First-principles data

| Formula | Space group | Case | Theory | Remark | Average volume per atom [Å³ per atom] | expt. |
|---|---|---|---|---|---|---|
| thortveitite (scandium disilicate) | - | at 5 GPa | DFT-r2SCAN | - | 11 | Sc2Si2O7 (C2/m) at ambient pressure: volume = 11.47 Å³/atom (diffraction) |
| zircon-type ScVO4 | I41/amd | +1.5% biaxial strain in the (110) plane | MACE-MPA-0 (machine-learned potential) | - | 12 | unstrained ScVO4 (I41/amd): volume = 11.79 Å³/atom (296 K, diffraction) |
| Pd₆SbTe₂ | I4mm, tetragonal | at 10 GPa | DFT-HSE06 | - | 18 | - |
| LuZn₄ | I4/mmm, tetragonal | - | BEEF-vdW | - | 18 | - |
| Mn₂CoMg | F-43m, cubic | - | MACE-MPA-0 (machine-learned potential) | not the ground state | 13 | - |
| magnesium aluminate spinel | - | -1.5% biaxial strain in the (110) plane | MACE-MPA-0 (machine-learned potential) | - | 10 | unstrained MgAl2O4 (Fd-3m): volume = 9.45 Å³/atom (diffraction) |
| VAg5 | P2/m | at 3 GPa | DFT-PBEsol | - | 16 | - |
| PdPt2PTe | P21/m | - | DFT-r2SCAN | - | 18 | - |
| Cs₂NaYbCl₆ | Fm-3m, cubic | +1.2% biaxial strain in the (001) plane | DFT-r2SCAN | - | 31 | - |
| BaZnSi | P6₃/mmc, hexagonal | - | rMS-RPBEl | - | 27 | volume = 26.90 Å³/atom (diffraction) |
| Al₂TeS₄ | C2/m, monoclinic | - | HSE06+D3 | - | 24 | - |
| WSiC₂ | P6₃mc, hexagonal | - | PET-OMAD-S (machine-learned potential) | - | 12 | - |
| Pb₄Cd₂Se₃Te₃ | Cm, monoclinic | at 3 GPa | MACE-MPA-0 (machine-learned potential) | - | 29 | - |
| NbCo₂Ge | Fm-3m, cubic | - | SCAN | - | 13 | - |
| Ti₃AsO₂ | P-3m1, trigonal | - | OFR2 | - | 12 | - |
| RbMnSe₂ | C2/c, monoclinic | - | DFT-PBEsol | - | 29 | - |
| Li2TeS4 | I-42m | - | vdW-DF2 | - | 26 | - |
| VCrB2 | P-1 | - | SevenNet-0 (machine-learned potential) | - | 9 | - |
| C4H5N3O2 | P1 | - | PBEsol+D3(BJ) | - | 9 | volume = 9.69 Å³/atom (105 K, diffraction) |
| Hf₄MnFe₃ | P4/mmm, tetragonal | at 2 GPa | DFT-HSE06 | - | 15 | - |
| LiCd2AlTe4 | I-42m | - | PBE0 | - | 33 | - |
| Hf₆CrOsRu₄ | Immm, orthorhombic | - | DFT-r2SCAN | doubtful | 17 | - |
| Sc₅Ni | C2/m, monoclinic | at 8 GPa | DFT-PBEsol | - | 19 | - |
| TaIrAgAl | F-43m, cubic | - | DFT-PBEsol | - | 16 | - |